Calculated properties

WMoS4 in P-6m2, +1.5% biaxial strain in the (0001) plane
functional: PBE+D3(BJ)
calculated smallest direct gap: 1.379 eV
experiment: unstrained WMoS4 (alloy, P63/mmc): smallest direct gap = 1.92 eV (80 K, reflectance)

Si$_2$CGe in I-42d, (001) plane strained biaxially by +2%
functional: GW (G₀W₀@PBE)
calculated smallest direct gap: 0.734 eV

beta-carborundum, (001) plane strained biaxially by -3%
functional: GW (G₀W₀@PBE)
calculated smallest direct gap: 5.595 eV
experiment: unstrained SiC (3C, F-43m): smallest direct gap = 5.8 eV (X5v-X1c critical point transition, assigned with band calculation, reflectivity)

AlScFe$_2$O$_6$ in R3
functional: r2SCAN0
calculated smallest direct gap: 5.207 eV
largest spin moment on one atom: 4.218 μB

CdZnTe$_2$ in P3m1
functional: PBE0
calculated smallest direct gap: 2.122 eV

Al$_2$B$_2$N$_3$P in Pmm2
functional: HSE06@PBE
calculated smallest direct gap: 1.998 eV

GeSb2S4 in R3m, at 3 GPa
functional: r2SCAN+rVV10
calculated smallest direct gap: 0.206 eV

TiSn$_3$S$_8$ in R-3m
functional: DFT-PBEsol
calculated smallest direct gap: 0.463 eV

alpha-caesium chloride, (111) plane strained biaxially by +1%
functional: PBE0@PBE
calculated smallest direct gap: 7.428 eV
experiment: unstrained CsCl (Pm-3m): band gap = 8.3 eV

cubic CaTiO3 in Pm-3m, started as Pm-3m
functional: WC
calculated smallest direct gap: 2.321 eV
experiment: CaTiO3 (orthorhombic perovskite, Pnma): smallest direct gap = 3.5 eV (Gamma-Gamma, approximate)

WMoSe$_4$ in Pmmn, [010] axis strained uniaxially by -1%
functional: PBE+D3(BJ)
calculated smallest direct gap: 1.057 eV
experiment: unstrained WMoSe4 (alloy, P63/mmc): smallest direct gap = 1.6 eV (80 K, reflectance)

GeBi4Te7 in P-3m1
functional: PBE0@PBE
calculated smallest direct gap: 1.146 eV
experiment: band gap = 0.21 eV (powder, temperature dependence of resistivity in the intrinsic region)

Cu$_3$TaSe$_3$S in R3m, (11-20) plane strained biaxially by +1%
functional: GLLB-SC
calculated smallest direct gap: 3.151 eV

YGa2AlN4 in Cm
functional: PW91
calculated smallest direct gap: 1.986 eV

In$_3$P$_2$As in Cm, (001)-plane biaxial strain: -3%, cell clamped out of plane
functional: DFT-PBE
calculated smallest direct gap: 0.370 eV

Sc$_3$InN$_4$ in Cmmm, [001] axis strained uniaxially by -1%
functional: GW (G₀W₀@PBE)
calculated smallest direct gap: 1.708 eV